compound; space group; functional; result; measured
Ga2MgS4; C2/c; r2SCAN; volume 21 Å³ per atom; volume 20.81 Å³/atom (diffraction)
ZnZr4O2; Cmcm; r2SCAN; resistivity times mean free path along worst axis 31.0 ×10⁻¹⁶ Ω m²; -
K4Rb3O2I3; Immm; r²SCAN+rVV10 shifted to the HSE06 gap; "calculated onset above band gap 0.34 eV; onset of direct absorption at 10 per μm 4.83 eV; direct absorption at 589 nm 0.16 per μm; efficiency of an ideal solar cell 0.5 μm thick by direct absorption 12.8 %"; -
NiICl; C2/m; r²SCAN+U+rVV10 shifted to the HSE06 gap; "refractive index at long wavelengths 2.18; electronic permittivity 4.75; refractive index at 589 nm 2.30; birefringence at long wavelengths 0.095; birefringence at 589 nm 0.119; onset of direct absorption at 1 per μm 3.07 eV"; -
Ga3Lu5O; I4/mcm; r2SCAN; energy of formation -1.2 eV per atom; -
In2Cu5Ti; P4/mmm; r2SCAN; "field gradient Vzz (Ti) -1.47 ×10²¹ V/m²; field gradient's asymmetry (Ti) 0.48; quadrupole coupling size (Ti) 8.75 MHz; highest NQR line (Ti) 1.83 MHz"; -
Ti6PdAl3; P21/m; r2SCAN; volume 16 Å³ per atom; -
Sn2Ca2S5; Cmc2_1; r2SCAN; r2SCAN gap without the coupling 1.37 eV; -
La8Ag2In; C2/m; r2SCAN; resistivity times mean free path along worst axis 29.3 ×10⁻¹⁶ Ω m²; -
ZnFe3; Pm-3m; r2SCAN; energy of formation 0.0 eV per atom; -
LaNi4Cu8; I4/mmm; r2SCAN; "nearest neighbours (Ni–Ni) 2.39 Å; nearest neighbours (Ni–Cu) 2.41 Å; nearest neighbours (Cu–Cu) 2.44 Å; nearest neighbours (La–Cu) 2.96 Å"; -
Ga4Ru2La3; C2/m; r2SCAN; "absorption of a small sphere in water (400 to 700 nm) 15 μm²/μm³; absorption of a small sphere in water (700 to 1350 nm) 5.3 μm²/μm³"; -